Computed values

compound, space group, case, expt., functional, remark, result
ordered Mg0.5Zn0.5Se, "R-3m, rhombohedral", +1% biaxial strain in the (0001) plane, -, DFT (PBEsol), -, computed band gap 0.29 eV
Zn2MgS2Te, "P3m1, trigonal", on the lattice of CdZn2S2Te, -, HSE06 hybrid DFT, -, computed minimum direct band gap 1.438 eV
AlCo2Nb, "P4/mmm, tetragonal", -, -, r2SCAN meta-GGA, -, lowest zone-centre optic mode frequency (negative when imaginary) 167.2 1/cm
NbAlHf2N4, "I-4m2, tetragonal", -, -, SevenNet-l3i5 (machine-learned potential), -, lowest zone-centre optic mode frequency (negative when imaginary) 67.62 1/cm
AgRhO2, R-3m, on the lattice of NaRhO2, -, DFT (PBEsol), -, mean nearest-neighbour distance 2.126 Å; mean Ag-site bond distance (CN = 6) 2.410 Å
HfZrC, R3m, -, -, r2SCAN meta-GGA, -, atomic volume 16.8 A^3/atom
NaGe3, "Pm-3m, cubic", -, -, PBE+D3(BJ), doubtful, density of states within about 0.2 eV of the Fermi energy 0.377 states/eV per atom; average v_F 7.360 10⁵ m/s
LiZnP, F-43m, -, volume = 16.08 Å³/atom (diffraction), PET-MAD-S 1.6 (machine-learned potential), -, atomic volume 15.5 A^3/atom